First-principles data

| Crystal | Space group | System | lab value | Functional | Volume [Å3/atom] |
|---|---|---|---|---|---|
| ZnBeS$_2$ | Pca2$_1$ | - | - | HSE | 16.9 |
| Rb$_4$Ir$_4$Pt$_4$Ge$_3$SiAs$_4$ | P4mm | - | - | r²SCAN | 23.2 |
| TlLa$_3$O$_5$ | R$\bar{3}$m | - | - | r²SCAN | 18.0 |
| Ni$_3$Al$_2$Si$_3$ | P4/nmm | - | - | r²SCAN | 12.9 |
| KMnW$_2$O$_8$ | P$\bar{1}$ | - | - | r²SCAN | 12.9 |
| Mn$_4$Ni$_7$Ge$_6$ | Im$\bar{3}$m | - | - | r²SCAN | 13.2 |
| cubic perovskite potassium tantalate | - | - | volume 12.69 Å³/atom (298 K, diffraction) | r²SCAN | 12.7 |
| TaIrSi | F$\bar{4}$3m | - | TaIrSi (Pnma): volume 14.64 Å³/atom (diffraction) | r²SCAN | 17.2 |
| lithium strontium orthosilicate | P3$_1$21 | - | - | HSE | 11.3 |
| Zn$_6$Sc$_5$N$_9$ | R$\bar{3}$m | - | - | LDA | 10.8 |
| CaLaNi4Si4 | Cmmm | - | - | r²SCAN | 15.8 |
| CsSc$_6$S$_9$ | P$\bar{3}$1m | spin polarisation off | - | r2SCAN+rVV10 | 25.4 |